We ran SCAN on ZnAl$_{3}$ (space group P$\bar{6}$m2, hexagonal) and found that its cell volume per atom is 15.8 Å³/atom.
When WSe$_{3}$ (tungsten triselenide) (space group Pm$\bar{3}$m, cubic) (+1.6% isotropic strain within the (001) plane) is calculated with r2SCAN+SOC, the cell volume per atom is 30.5 Å³/atom.
We ran r2SCAN+D3(BJ) on Li$_{3}$TaSe$_{2}$Te$_{2}$ (space group Cmm2, orthorhombic) (+1.5% strain applied along the [010] axis) and found that its cell volume per atom is 31.8 Å³/atom.
We ran r²SCAN on Cs$_{2}$InScS$_{4}$ (space group P$\bar{3}$m1, trigonal) and found that its cell volume per atom is 26.4 Å³/atom.
We ran SCAN on ScNiCuAl (space group F$\bar{4}$3m, cubic) and found that its cell volume per atom is 13.9 Å³/atom.
We ran PET-MAD-S 1.6 (machine-learned potential) on AgHg2InSe4 (space group I-42m) (-1% biaxial strain in the (001) plane) and found that its cell volume per atom is 28.7 Å³/atom.
In experiments on BCl3 (P63/m), the volume is 26.21 Å³/atom (diffraction). When BCl$_{3}$ (trichloroborane) (space group P6$_{3}$/m, hexagonal) is calculated with HSE06+D3, the cell volume per atom is 28.9 Å³/atom.
When Nb2IrAl3 (space group P63/mmc) is calculated with GGA-PBEsol, the cell volume per atom is 15.3 Å³/atom.
When ZnCd2HgS3Se (space group Pm) is calculated with HSE, the cell volume per atom is 25.0 Å³/atom.
We ran GGA-PBEsol on GeSi2C2Sn (space group I-4m2) and found that its cell volume per atom is 15.3 Å³/atom.
We ran r²SCAN on FeRhCoSi (space group F$\bar{4}$3m, cubic) (+2% strain applied along the [001] axis) and found that its cell volume per atom is 12.2 Å³/atom.
We ran PET-OMat-S (machine-learned potential) on La$_{3}$Ni$_{2}$Au$_{2}$ (space group C2/m, monoclinic) and found that its cell volume per atom is 24.1 Å³/atom.